Calculated properties

Cd3Hg2SeTe4 (space group I-4m2) by PET-OMat-S+D3(BJ) (machine-learned potential) -> cell volume per atom 34 Å3/atom
AlBGaSb3 (space group Imm2) by PBEsol -> cell volume per atom 25 Å3/atom
Cu3Mg2S4Te (space group R3m), uniaxial strain ε = +1.5% along [0001] by r2SCAN -> cell volume per atom 21 Å3/atom
AgPdZr (space group I4mm) by r2SCAN -> cell volume per atom 18 Å3/atom
GeRu4Si3Sr2 (space group Amm2), at 10 GPa by r2SCAN -> cell volume per atom 17 Å3/atom
Nb2Ti (space group Cmmm) by PBEsol -> cell volume per atom 17 Å3/atom
Rb3Se4V (space group I-43m) by r²SCAN+SOC -> cell volume per atom 35 Å3/atom
zinc-blende aluminum nitride by PBEsol -> cell volume per atom 10 Å3/atom [experiment: AlN (P63mc): volume = 10.43 Å³/atom (diffraction)]
wolframite-type MgWO4 (space group P2/c) by TM -> cell volume per atom 11 Å3/atom [experiment: volume = 10.98 Å³/atom (diffraction)]
Zr2Ti3VO2 (space group Imm2) by PET-MAD-S 1.6 (machine-learned potential) -> cell volume per atom 14 Å3/atom
BBa2BrO3 (space group P321) by SevenNet-0 (machine-learned potential) -> cell volume per atom 25 Å3/atom
MgS3Sr2 (space group P-3m1) by r²SCAN0+SOC -> cell volume per atom 24 Å3/atom
La2SiZn (space group Fm-3m) by BLYP -> cell volume per atom 28 Å3/atom
magnesiocoulsonite (MgO4V2), uniaxial strain ε = -1.6% along [001] by SevenNet-0 (machine-learned potential) (remark: not the ground state) -> cell volume per atom 11 Å3/atom [experiment: unstrained MgO4V2 (Fd-3m): volume = 10.66 Å³/atom (diffraction)]
PtAg3 (space group Pm-3m) by PET-OMAD-S (machine-learned potential) -> cell volume per atom 16 Å3/atom
Ge3Sn (space group R3m) by vdW-DF2 -> cell volume per atom 30 Å3/atom
CrGe4V3Zr4 (space group C2/m) by r2SCAN -> cell volume per atom 17 Å3/atom
S7TeTi4 (space group R3m) by PET-MAD-S 1.6 (machine-learned potential) -> cell volume per atom 21 Å3/atom
In3LaN6Sc2 (space group P3m1) by PET-OMat-S (machine-learned potential) -> cell volume per atom 13 Å3/atom
H2K2Te (space group C2/c) by MACE-MPA-0 (machine-learned potential) -> cell volume per atom 28 Å3/atom
Nb8Cu2AlIn (space group P422) by HSE06 -> cell volume per atom 17 Å3/atom
MoV (space group Pm-3m) by r2SCAN -> cell volume per atom 14 Å3/atom
ZnAlBO4 (space group I-4) by LDA -> cell volume per atom 10 Å3/atom
Nb5Cr (space group Cmmm), at 20 GPa by HISS -> cell volume per atom 15 Å3/atom
BaNiSi (space group P4/nmm) by AM05 -> cell volume per atom 26 Å3/atom
CdMg2S2Se (space group Cmc2_1) by PET-OMAD-S (machine-learned potential) -> cell volume per atom 24 Å3/atom
Nb3Pt2Ta5 (space group Amm2) by PBEsol -> cell volume per atom 17 Å3/atom
HgSc2Se2Te2 (space group C2) by HSE06 -> cell volume per atom 34 Å3/atom
CdSb2 (space group I4_122) by PET-OMAD-S (machine-learned potential) -> cell volume per atom 31 Å3/atom
Ga3Al2P2Sb3 (space group R3m), +1% biaxial strain in the (0001) plane by PET-OMAD-S (machine-learned potential) -> cell volume per atom 25 Å3/atom
AgZn2Zr3 (space group P4/mmm), under biaxial strain of +1.6% in the (001) plane by HSE06 -> cell volume per atom 19 Å3/atom
HfPdZn4 (space group P6/mmm) by MACE-MPA-0 (machine-learned potential) -> cell volume per atom 16 Å3/atom